Calculations on rhombohedral Y₂ScGaN₄ in #166 with HSE yield a calculated direct band gap of 2.472 eV.

With r²SCAN, we obtain for B3 zinc oxide (-1% (001) biaxial strain) a calculated direct band gap of 1.103 eV. Experimentally, unstrained ZnO (zinc blende, F-43m) has a band gap of 3.27 eV.

Calculations on MgGeN2 in P3m1 (+3% biaxial strain in the (0001) plane, other dimensions held) with HSE yield a calculated direct band gap of 1.004 eV. In the lab, MgGeN2 (Pna21) shows a band gap of 4.28 eV (film, optical transmittance).

Calculations on Sc2GaN3 in I4/mmm with optB88-vdW yield a calculated direct band gap of 0.564 eV.

With r²SCAN, we obtain for wurtzite cadmium sulfide (under 6 GPa) a calculated direct band gap of 1.708 eV. When CdS (wurtzite, P63mc) at ambient pressure is measured, the band gap is 2.42 eV (at Γ).

With GGA-PBE, we obtain for wurtzite ZnS in P63mc a calculated direct band gap of 2.297 eV. In experiments on it, the band gap is 3.91 eV (2H, 2 K, gap at Gamma).

Calculations on rock salt sodium bromide (+2% uniaxial deformation along [001], cell otherwise fixed) with WC yield a calculated direct band gap of 3.983 eV. Measurements on unstrained NaBr (NaCl structure, Fm-3m) find a band gap of 7.5 eV (approximate value).

With WC, we obtain for trigonal ordered Sc₀.₅In₀.₅N in #156 a calculated direct band gap of 1.462 eV.

With PBE0@PBE, we obtain for Zn2SeTe in P-4m2 (-3.6% biaxial strain in the (001) plane, other dimensions held) a calculated direct band gap of 2.744 eV. As measured, unstrained ZnSe0.5Te0.5 (alloy, F-43m) has a band gap of 2.3 eV.

With HSE06@PBE, we obtain for tetragonal Ga₂AlPAs₂ in #119 a calculated direct band gap of 2.137 eV.

With GW (G0W0 from PBE), we obtain for tetragonal Mg₂ZnO₃ in #139 a calculated direct band gap of 5.313 eV.

With GGA-PBEsol, we obtain for antifluorite potassium selenide (under 4 GPa) a calculated direct band gap of 2.809 eV.

With HSE, we obtain for cubic double perovskite barium magnesium tungstate a calculated direct band gap of 4.190 eV.

Calculations on wurtzite cadmium telluride in #186 with r²SCAN yield a calculated direct band gap of 1.201 eV. Experiment gives CdTe (P63mc) a band gap of 1.47 eV (film, UV-Vis absorption).

With r2SCANh, we obtain for rock-salt BaS in Fm-3m a calculated direct band gap of 3.220 eV. Experimentally, it has a smallest direct gap of 3.94 eV (NaCl structure, 2 K, at X).

With GW (G0W0 from PBE), we obtain for Be2C in Fm-3m a calculated direct band gap of 5.285 eV.

With LDA, we obtain for trigonal CaMg₂Bi₂ in #164 a calculated direct band gap of 0.602 eV.

With HSE06@PBE, we obtain for B1 sodium fluoride a calculated direct band gap of 8.512 eV. Measurements on it find a band gap of 11.5 eV (approximate value).

With r²SCAN, we obtain for wurtzite GaN in P63mc (at 12 GPa) a calculated direct band gap of 2.687 eV. Experiment gives GaN (P63mc) at ambient pressure a band gap of 3.36 eV (300 K, direct).

With HSE06@PBE, we obtain for tetragonal AlBN₂ in #115 (+2% (110) biaxial strain) a calculated direct band gap of 4.447 eV.

Calculations on tetragonal B₂AsSb in #115 (+2.4% (001) biaxial strain) with HSE06@PBE yield a calculated direct band gap of 1.094 eV.

Calculations on trigonal Al₂BAs₃ in #156 (strained +2.4% in shear between [1-100] and [0001]) with HSE06@PBE yield a calculated direct band gap of 1.128 eV.

With PBEsol+D3(BJ), we obtain for trigonal MgBe₂N₂ in #164 (under 1.5 GPa) a calculated direct band gap of 5.140 eV.

Calculations on MgZn2O3 in P3m1 (+0.5% uniaxial strain along [0001]) with GGA-PBE yield a calculated direct band gap of 1.307 eV. In experiments on MgZn2O3 (alloy, P63mc), the band gap is 3.99 eV (film, optical transmission).